orthorhombic tridymite (silica) [C2221], (110)-oriented surface, 13.1 Å thick / PBE+D3 (remark: doubtful: it includes the strain energy of another functional's geometry) / surface energy γ 1.8 J/m² [measured: SiO2 (amorphous): mean surface energy 0.27 J/m² (surface enthalpy)]
Hf3ZrS6Se2 [Cm], neutral S-on-Se antisite (site 2 of 2), 24-atom cell, from the pure elements / PET-MAD-S 1.6+D3(BJ) (machine-learned potential) / defect formation energy -0.5 eV
AgBiS2 [R-3m], (11-20) surface, 8.1 Å film / PBE / electron affinity χ 3.8 eV
Na3LiV4O12 [C2] / SCAN (remark: doubtful: it includes the strain energy of another functional's geometry) / enthalpy of mixing ΔH_mix from the C2/c end members NaVO3 and LiVO3 -0.002 meV per atom
karrooite (MgTi2O5) [Cmcm], (001) surface, 15.0 Å film / PBEsol+U / E_vac − E_VBM 5.8 eV
(100)-oriented LaSbTe surface [P4/nmm], 8.7 Å thick / LDA / electron affinity χ 4.4 eV
MgAu2Al [P63/mmc], neutral Mg_i center, pure-element reservoirs, 32-atom supercell / PET-OMAD-S (machine-learned potential) / defect formation energy 0.3 eV
Co (cobalt), (111) thin film, ~8 Å thick, outermost Co replaced by Au / PBEsol / WF 5.1 eV
NbWO4, (100) thin film, film thickness ca. 10 Å, Miller indices {110} in the underlying tetragonal lattice, Se substitution at the outermost O positions / PBEsol / WF 4.5 eV
MnFeSe2 [P-4m2] / rev-vdW-DF2 / formation energy per atom -0.3 eV per atom
Cd10Hg2SeSTe10 [P1] / Stillinger-Weber (force field) / isotropic shear modulus μ (Hill approximation) 20.57 GPa / modulus of elasticity (Hill average) 53.50 GPa / maximum zone-centre phonon frequency ω_max of the modelled cell 329.3 1/cm / enthalpy of mixing ΔH_mix from the Cm end members Cd5HgSeTe5 and Cd5HgSTe5 -0.197 meV per atom
In6AlAs7 [P1], Ga substituting for In (site 2 of 6), 1 in 12 / HSEsol / calculated widest gap in the density of states around EF 0.627 eV / calculated electronic gap between occupied and empty levels 0.627 eV
(11-20)-oriented Bi2Te3-type indium(III) telluride surface, 6.4 Å thick / PBE / WF 4.9 eV
InN (indium nitride) / HSE06 / calculated energy band gap 0.6 eV [measured: band gap 0.7 eV (photoluminescence)]
NbGa3 [I4/mmm], (100) surface, 5.7 Å film / PBEsol / WF 4.5 eV
ferroelectric sodium nitrite / r²SCAN / cell volume per atom 13 Å³/atom [measured: volume 13.83 Å³/atom (diffraction)]